Computed values

Task: estimate the r2SCAN meta-GGA result for Ni5N (I4/m).
Answer: incompressibility 211 GPa

Task: estimate the r2SCAN meta-GGA result for CoErGe (No. 62).
Answer: incompressibility 101 GPa

Q: What does r2SCAN+U give for CuMoO3 (C2/c)?
A: The incompressibility is 205 GPa.

Q: What does r2SCAN meta-GGA give for AsGeV₂ (No. 11)?
A: The incompressibility is 92 GPa.

Q: What does r2SCAN meta-GGA give for Fe3Ga5O12 (P21)?
A: The incompressibility is 194 GPa.

Q: What does r2SCAN meta-GGA give for MgAl2Se4 (Pnma)?
A: The incompressibility is 58 GPa.

Experimentally, MgSe (Fm-3m) has a bulk modulus of 62.8 GPa (powder, energy-dispersive X-ray diffraction under pressure).
Task: estimate the r2SCAN+rVV10 result for NiAs-type MgSe (P63/mmc).
Answer: incompressibility 63 GPa

Q: What does r2SCAN meta-GGA give for MgS₄Sm₂ (No. 227)?
A: The incompressibility is 64 GPa.

Task: estimate the r2SCAN+rVV10 result for AlB₂₃Si₅ (No. 1).
Answer: incompressibility 171 GPa

Experimentally, AlF3 (R-3c) has a bulk modulus of 53.06 GPa (powder, 295 K, diamond-anvil X-ray diffraction).
Task: estimate the r2SCAN meta-GGA result for AlF₃ (No. 136).
Answer: incompressibility 86 GPa

Task: estimate the r2SCAN+U result for MnMoBO4 (Pnma).
Answer: incompressibility 193 GPa

Q: What does r2SCAN meta-GGA give for Sr3SiO5 (P4/ncc)?
A: The incompressibility is 63 GPa.

Task: estimate the r2SCAN+U result for MgO₂₅Ti₁₄ (No. 1).
Answer: incompressibility 179 GPa

Task: estimate the r2SCAN meta-GGA result for MgO₅V₂ (No. 63).
Answer: incompressibility 111 GPa

Task: estimate the r2SCAN meta-GGA result for SrNiN (Pnma).
Answer: incompressibility 75 GPa

Q: What does r2SCAN meta-GGA give for LuO₃Sc (No. 185)?
A: The incompressibility is 168 GPa.

Q: What does r2SCAN+U give for CuFeO₅Sc₂ (No. 194)?
A: The incompressibility is 174 GPa.

Task: estimate the r2SCAN meta-GGA result for CoNi3Be4 (I4/mmm).
Answer: incompressibility 204 GPa

Task: estimate the r2SCAN meta-GGA result for Ca₃MnN₃ (No. 176).
Answer: incompressibility 88 GPa

Q: What does r2SCAN+U give for Mn3WO6 (Pa-3)?
A: The incompressibility is 115 GPa.

Q: What does r2SCAN+U give for HfW4O12 (P-1)?
A: The incompressibility is 147 GPa.

Task: estimate the r2SCAN meta-GGA result for NiCo2S6 (Pbca).
Answer: incompressibility 107 GPa

Task: estimate the r2SCAN meta-GGA result for BLiO₂ (No. 29).
Answer: incompressibility 171 GPa

Q: What does r2SCAN meta-GGA give for B₆Ti₅ (No. 65)?
A: The incompressibility is 226 GPa.

Q: What does r2SCAN+rVV10 give for B₈Ba₄MnO₂₄Ti₃ (No. 167)?
A: The incompressibility is 111 GPa.

Task: estimate the r2SCAN meta-GGA result for CsNiO₂ (No. 122).
Answer: incompressibility 69 GPa

Q: What does r2SCAN+U+rVV10 give for Fe₂O(SO₄)₂·8H₂O (No. 2)?
A: The incompressibility is 29 GPa.

Task: estimate the r2SCAN+rVV10 result for Cs2SnI4 (Cmce).
Answer: incompressibility 14 GPa

Task: estimate the r2SCAN meta-GGA result for Ba₂HMn₂P₃ (No. 63).
Answer: incompressibility 48 GPa